Simulation summary

As measured, Si (Fd-3m) has a volume of 20.02 Å³/atom (298 K, diffraction). At the revPBE level, diamond cubic silicon shows a volume of 21 Å3/atom.